r2SCAN run on aluminium cyclohexaphosphate (AlP3O9) finished: K = 61.4 GPa
r2SCAN run on Ag1 Ti1 Zn6 (space group P4/mmm) finished: K = 105 GPa
r2SCAN+rVV10 run on S2 Te1 Y2 (space group Immm) finished: K = 49.5 GPa
r2SCAN run on In1 Ni3 S2 Sn1 (space group R-3m) finished: K = 79.7 GPa
r2SCAN run on Li4HP5O15 (space group P-1) finished: K = 45.1 GPa
r2SCAN run on Rh2 Si2 Y3 (space group Pbcm) finished: K = 100 GPa
r2SCAN run on Al2 Ca8 Zn1 (space group C2/m) finished: K = 25.5 GPa
r2SCAN run on La3As2O7Br (space group P42/mnm) finished: K = 61.9 GPa
r2SCAN run on PbGe4O9 (space group P321) finished: K = 102 GPa
r2SCAN+rVV10 run on In1 O3 Tl3 (space group P21/m) finished: K = 27.5 GPa
r2SCAN run on Ag1 N1 Ni3 (space group Pm-3m) finished: K = 208 GPa
r2SCAN run on Ba8Ca3Nb5O24 (space group I4/mmm) finished: K = 118 GPa
r2SCAN+rVV10 run on Hg1 S1 (space group P63/m) finished: K = 39.9 GPa; vs lab value: Hg1 S1 (P3221): bulk modulus 19.4 GPa (powder, high-pressure X-ray diffraction to 20 GPa)
r2SCAN run on CuPt-ordered GaAs0.5P0.5 (space group R3m) finished: K = 79.6 GPa
r2SCAN+rVV10 run on In2 Mg1 Te4 (space group I-4) finished: K = 27.6 GPa
r2SCAN run on SrZn(AsO4)(OH) (space group P212121) finished: K = 74.3 GPa
r2SCAN+rVV10 run on AsI3 (space group R-3) finished: K = 8.6 GPa
r2SCAN run on Mo2 V7 (space group C2/m) finished: K = 198 GPa
r2SCAN run on Li15Nb16O48 (space group R3) finished: K = 111 GPa
r2SCAN+rVV10 run on Al1 In1 Se2 Te2 Zn1 (space group P1) finished: K = 38.1 GPa
r2SCAN run on O12 P3 Sb1 Ti1 (space group R3c) finished: K = 76.2 GPa
r2SCAN run on Pr3WO6(BO3) (space group P63) finished: K = 129 GPa
r2SCAN run on As1 Ni2 P1 Sr2 (space group P-6m2) finished: K = 77.6 GPa
r2SCAN run on V4CP2 (space group P-62m) finished: K = 219 GPa
r2SCAN+rVV10 run on Sb4O2S3 (space group P-1) finished: K = 15.0 GPa
r2SCAN run on Nb9 O25 P1 (space group C2) finished: K = 168 GPa
r2SCAN run on Ho4O4(BO3)Cl (space group P21/c) finished: K = 119 GPa
r2SCAN run on Ba3 Lu2 O5 Se1 (space group P4/mmm) finished: K = 73.9 GPa
r2SCAN run on Pt6 W1 Zn1 (space group P4/mmm) finished: K = 259 GPa
r2SCAN run on La1 N3 O3 Sr1 Ta2 (space group P1) finished: K = 167 GPa
r2SCAN run on Hf4 O24 P6 Sr1 (space group R-3) finished: K = 61.0 GPa
r2SCAN run on Ge1 La3 Ru1 (space group Pm) finished: K = 54.1 GPa